Computed values

| Formula | Symmetry | Method | Cell volume per atom [Å³/atom] | measured |
|---|---|---|---|---|
| monoclinic gallium tantalate (GaTaO4) | C2/m, #12 | r²SCANh | 12.3 | - |
| monoclinic AuCs2ICl6 | C2/m, #12 | r²SCAN+rVV10 | 33.7 | - |
| cubic copper cobalt oxide Cu2CoO4 | Fd-3m, #227 | r²SCAN+U | 10.0 | - |
| hexagonal sodium silver bismuth oxide NaAg3Bi2O6 | P6_322, #182 | r2SCAN | 16.6 | - |
| PdTc(SO4)3 | R-3 | r2SCAN | 13.4 | - |
| monoclinic zirconium monobromide (ZrBr) | C2/m, #12 | PBE | 26.4 | ZrBr (R-3m): volume = 24.86 Å³/atom (diffraction) |
| orthorhombic Ti2O3F | Amm2, #38 | r²SCANh | 10.9 | - |
| tetragonal potassium silver selenide KAgSe | P4/nmm, #129 | HSEsol | 25.2 | volume = 25.84 Å³/atom (diffraction) |